formula & symmetry & system & theory & remark & volume [Å³ per atom] & experiment \\
\hline
tetragonal Sc3Co2Ga & P4/mmm & spins ferromagnetic & PBEsol & - & 15.8 & - \\
rhombohedral TaV2MoO6 & R3 & -0.8% biaxial strain in the (0001) plane & PET-OMat-S (machine-learned potential) & doubtful: it relaxed to a cell whose proportions differ from the given one's by over 8% & 11.9 & - \\
orthorhombic IrCoNi2Al4 & Pmm2 & - & PET-OMat-S (machine-learned potential) & - & 12.5 & - \\
half-Heusler MnPtSn & F-43m & - & HSE03 & - & 20.4 & volume = 20.47 Å³/atom (diffraction) \\
SbGaSeTe2 & R3m & - & rev-vdW-DF2 & - & 28.1 & - \\
Be3HgZn3Te7 & R3m & - & SevenNet-0 (machine-learned potential) & - & 27.3 & - \\
orthorhombic Sr2Ga2Bi & Cmmm & - & HSEsol+SOC & - & 28.6 & - \\
PbMoF6 & P312 & +1.5% uniaxial strain along [0001] & r2SCAN & - & 17.0 & - \\